Meep, on r2SCAN predicts that Gd2Cu2Sn (P4/mbm) has a wire-grid extinction ratio at 365 nm of 26.9 dB and a wire-grid transmittance at 365 nm of 65 %.
Boltzmann equation in r2SCAN, with Pt's mass set to 27 predicts that orthorhombic PtAlO4 (Cmmm, no. 65) (temperature: 300, mass of: Pt, mass: 27.0) (remark: without scattering by electrons; metallic, and in good metals electrons carry most of the heat; the lattice part leaves out scattering by electrons, so may be too high) has a mean lattice thermal conductivity at 300 K by the Boltzmann equation in r2SCAN, with one element's mass changed of 65.67 W/(m K), a lattice thermal conductivity in its best direction at 300 K by the Boltzmann equation in r2SCAN, with one element's mass changed of 97.61 W/(m K), a lattice thermal conductivity in its worst direction at 300 K by the Boltzmann equation in r2SCAN, with one element's mass changed of 36.96 W/(m K), a ratio of the best direction's lattice thermal conductivity to the worst's at 300 K by the Boltzmann equation in r2SCAN, with one element's mass changed of 2.64, a mean lattice thermal conductivity with one isotope of each element at 300 K by the Boltzmann equation in r2SCAN, with one element's mass changed of 65.93 W/(m K) and a lattice thermal conductivity along a at 300 K by the Boltzmann equation in r2SCAN, with one element's mass changed of 62.44 W/(m K).
r2SCAN, with independent particles gives orthorhombic Ca2InN (Cmcm, no. 63) a film's extinction coefficient k at 193 nm of 1.11 and a film's refractive index n at 193 nm of 1.15.
DFT-r2SCAN predicts that MnPd6Sb (P4/mmm) has a formation energy of -0.4 eV/atom.
HSE06+D3 gives rhombohedral AlSe (R3m, no. 160) a formation energy of -0.8 eV/atom.
DFT-HSE06 gives monoclinic La3RhO6 (P2_1/c, no. 14) a calculated least direct gap of 3.51 eV, a calculated band gap with spin-orbit coupling of 3.41 eV, a density of 7.27 g/cm³ and an energy above competing phases of 93 meV/atom.
DFT-HSE06 gives orthorhombic RbSm2CuS4 (Cmcm, no. 63) a birefringence at 248 nm on HSE06's bands of 0.506 and a refractive index at 248 nm on HSE06's bands of 2.48.
DFT-r2SCAN predicts that triclinic TaSb3O8 (P-1, no. 2) has a bulk modulus of 86 GPa.
DFT-r2SCAN gives 1H-CaAlSi (P-6m2, no. 187) a phonon-limited resistivity at 300 K along the best direction of 35.58 μΩ cm.
DFT-r2SCAN gives monoclinic Fe5Al4Si (C2/m, no. 12) a bulk modulus of 100 GPa.
DFT-r2SCAN predicts that monoclinic NaYIrO4 (P2_1/c, no. 14) has a volume of 13 Å³/atom.
r2SCANh gives Aurivillius-phase Bi2W2O9 (Pbcn, no. 60) a formation energy of -2.0 eV/atom.
r2SCAN+U predicts that monoclinic Na3Cu2FeO6 (C2/m, no. 12) has a shear modulus of 58 GPa and a Young's modulus of 143 GPa.
r2SCAN+rVV10 gives the monoclinic Na2(O2)Br(101) surface (C2/c, no. 15) a surface energy of 0.2 J/m2.
In the lab, AgBiP2Se6 (R-3) shows a band gap of 1.6 eV (an indirect gap, at 20 K, by optical transmission, on a thin flake). HSE06 with spin-orbit coupling gives AgBiP2Se6 (R-3) a calculated band gap of 1.6 eV.
DFT-r2SCAN gives the (001) surface of Ag2ZnSnS4 (I-42m) (remark: may be polar) a surface energy of 1.1 J/m2.
DFT-HSE06 gives tetragonal Ag2GaBO4 (I-4, no. 82) a volume of 11 Å³/atom.
r2SCAN+rVV10 gives orthorhombic Ba2SrIr (Immm, no. 71) a density of 5.09 g/cm³, an energy above competing phases of 23 meV/atom, a cohesive energy of 3.67 eV/atom and a states at Fermi level of 0.67 per eV per atom.
DFT-r2SCAN gives orthorhombic Na2ZnGeO4 (Pmn2_1, no. 31) a formation energy of -1.9 eV/atom.
r2SCAN+rVV10 gives the cubic La4O(100) surface (Pm-3m, no. 221) a surface energy of 0.8 J/m2.
DFT-r2SCAN predicts that La4GaSi3 (Pmm2) has a density of 5.55 g/cm³, an energy above competing phases of 3 meV/atom, a cohesive energy of 4.86 eV/atom and a states at Fermi level of 0.50 per eV per atom.
DFT-r2SCAN gives NiRhSn4 (P4/mmm) a magnetic moment of 0.0 μB/atom.
DFT-HSE06 gives trigonal Rb3LaSb2O6 (P-3m1, no. 164) (temperature: 300) a lattice thermal conductivity in its best direction at 300 K by the Boltzmann equation in HSE06 of 1.64 W/(m K), a mean lattice thermal conductivity with one isotope of each element at 300 K by the Boltzmann equation in HSE06 of 1.35 W/(m K), a share of the heat-carrying phonons' scattering that is by four-phonon collisions at 300 K by the Boltzmann equation in HSE06 of 18.8 %, a free path beyond which half of the heat is carried at 300 K by the Boltzmann equation in HSE06 of 13.1 nm, a lattice thermal conductivity along a at 300 K by the Boltzmann equation in HSE06 of 1.64 W/(m K) and a lattice thermal conductivity along b at 300 K by the Boltzmann equation in HSE06 of 1.64 W/(m K).
r2SCAN+rVV10 gives rhombohedral ScSb3Te6 (R-3m, no. 166) a volume of 32 Å³/atom.
AMSET without the carriers' screening of phonons (r2SCAN's bands fitted to HSE06's, with spin-orbit coupling) gives hexagonal Mg2ZnBN3 (P6_3/mmc, no. 194) a mobility of holes at 600 K by AMSET of 9 cm²/(V s), a peak power factor with holes at 600 K by AMSET of 6.9 μW/(cm K²), a Seebeck coefficient with 10¹⁹ holes per cm³ at 600 K by AMSET of 431 μV/K, a peak figure of merit with holes at 600 K for an assumed lattice of 0.33, a mobility of holes at 600 K by AMSET along the second-best axis of 13 cm²/(V s) and a rate at which polar phonons scatter holes in the pure crystal at 600 K of 216.2 per ps.
Experiment gives GaAs0.5Sb0.5 (alloy, F-43m) a band gap of 0.81 eV. HSEsol predicts that CuAu-ordered Ga2SbAs (P-4m2) has a calculated least direct gap of 0.64 eV, a calculated band gap with spin-orbit coupling of 0.43 eV, a density of 5.56 g/cm³ and an energy above competing phases of 35 meV/atom.
DFT-r2SCAN predicts that tetragonal Ho2ZnSb4 (P-4m2, no. 115) has a formation energy of -0.8 eV/atom.
DFT-r2SCAN predicts that the (001) surface of Ta7B4C4 (Immm) has a work function of 3.1 eV.
DFT-HSE06 gives orthorhombic Sr3CdO4 (Cmmm, no. 65) a calculated band gap of 3.5 eV.
r2SCAN+rVV10 predicts that monoclinic AgGaTeS (Cc, no. 9) has a lattice thermal conductivity in its best direction at 300 K by the Boltzmann equation in r2SCAN of 1.09 W/(m K).
AMSET without the carriers' screening of phonons (r2SCAN's bands fitted to HSE06's, with spin-orbit coupling) gives NaInCl3 (P21) (temperature: 900, bands: hse06, carriers: electrons, doping: 19) a Seebeck coefficient with 10¹⁹ electrons per cm³ at 900 K by AMSET of -452 μV/K, a peak power factor with electrons at 900 K by AMSET of 0.4 μW/(cm K²), a peak power factor with electrons at 900 K by AMSET along the best axis of 0.5 μW/(cm K²), a ratio of the best axis's peak power factor with electrons at 900 K by AMSET to the worst axis's at that doping of 2.1 and a peak figure of merit with electrons at 900 K for an assumed lattice of 0.04.
evGW0 predicts that rhombohedral MgIn2N2 (R-3m, no. 166) has a calculated band gap of 1.0 eV.